Computed values

| Formula | Space group | Theory | Remark | Result | measured |
|---|---|---|---|---|---|
| Cr2CuKSe4 | C2, no. 5 | DFT (r2SCAN) | the magnetic order is undecided | net magnetic moment μ 0.75 μB/atom | - |
| Bi5Ba4K7 | I-4, no. 82 | DFT (r2SCAN) | - | heat of formation -0.80 eV atom⁻¹ | - |
| Ni2Co2MgLa | Imm2, no. 44 | DFT (r2SCAN) | - | heat of formation -0.07 eV atom⁻¹ | - |
| Si | - | DFT (r2SCAN) | - | atomic volume 20.2 Å³/atom | volume 20.02 Å³/atom (diffraction) |